Computed values

In4Ba5Te4S7 (space group Imm2), after r2SCAN+rVV10 structural relaxation
functional: DD-r2SCANH with spin-orbit coupling
calculated min. direct gap: 2.47 eV
measured: band gap 2.13 eV (optical absorption edge)

CeB4 (cerium tetraboride) (space group P4/mbm)
functional: r2SCAN
cohesive energy E_coh: 6.40 eV/atom